First-principles data

Calculations on δ-MoN (P63mc) with SevenNet-l3i5 (machine-learned potential) yield a cell volume per atom of 10 Å3/atom. In experiments on MoN (P63mc), the volume is 10.01 Å³/atom (diffraction).
Calculations on alpha-quartz beryllium difluoride (#152) with SevenNet-l3i5 (machine-learned potential) yield a cell volume per atom of 12 Å3/atom. Experimentally, BeF2 (P3121) has a volume of 11.21 Å³/atom (100 K, diffraction).
With PET-OMat-S (machine-learned potential), we obtain for Sc₃Al (#194) a cell volume per atom of 22 Å3/atom.
With PET-OMAD-S (machine-learned potential), we obtain for ordered In₀.₂₅Ga₀.₇₅Sb₀.₅P₁.₅ (#115) a cell volume per atom of 24 Å3/atom.
Calculations on InGa5N6 (Cm) (+1% biaxial strain in the (001) plane) with GFN1-xTB (tight binding) yield a cell volume per atom of 14 Å3/atom.
With PET-OMat-S (machine-learned potential), we obtain for W3GaN (Pm-3m) a cell volume per atom of 14 Å3/atom.
With LDA, we obtain for Ni (nickel) a cell volume per atom of 10 Å3/atom. Experimentally, Ni (Fm-3m) has a volume of 10.94 Å³/atom (diffraction).
Calculations on cubic cadmium(II) selenide (#216) with PET-MAD-S 1.6+D3(BJ) (machine-learned potential) yield a cell volume per atom of 28 Å3/atom. In experiments on CdSe (P63mc), the volume is 28.05 Å³/atom (diffraction).
Calculations on BaHg (#221) ((001) plane strained biaxially by -1%) with PBE yield a cell volume per atom of 37 Å3/atom.
Calculations on Ag₆InSn (#123) ((001) plane strained biaxially by -1.5%) with MACE-MPA-0 (machine-learned potential) yield a cell volume per atom of 19 Å3/atom.
Calculations on PtAs2 (Pa-3) with SevenNet-l3i5 (machine-learned potential) yield a cell volume per atom of 19 Å3/atom. As measured, PtAs2 (Pa-3) has a volume of 17.70 Å³/atom (diffraction).
Calculations on alpha-plumbous fluoride (#62) with WC yield a cell volume per atom of 16 Å3/atom. In experiments on it, the volume is 16.01 Å³/atom (diffraction).